At the PBEsol level, Ga4AlP3Sb2 (Imm2, No. 44) shows an atomic volume of 23.3 Å^3/atom.
At the PBEsol level, CoAgCuAl (Pmmm, No. 47) shows an atomic volume of 12.8 Å^3/atom.
According to PBEsol, Ir5Pd (Cmmm) has an atomic volume of 14.1 Å^3/atom.
At the PBEsol level, Mg2CdHgTe4 (I-4) (+1.5% biaxial strain in the (001) plane) shows an atomic volume of 34.2 Å^3/atom.
At the PBEsol level, Rb2Pt3S4 (Fmmm, No. 69) shows an atomic volume of 24.7 Å^3/atom. Measurements on it find a volume of 25.59 Å³/atom (diffraction).
According to SOGGA11, NaAg3HfS4 (P-43m, No. 215) has an atomic volume of 28.1 Å^3/atom.
At the PBEsol level, Nb8Cd (I4/mmm, No. 139) shows an atomic volume of 17.8 Å^3/atom.
At the SevenNet-0 (machine-learned potential) level, Si3Bi4 (P-43m, No. 215) (P = 2 GPa) shows an atomic volume of 29.8 Å^3/atom.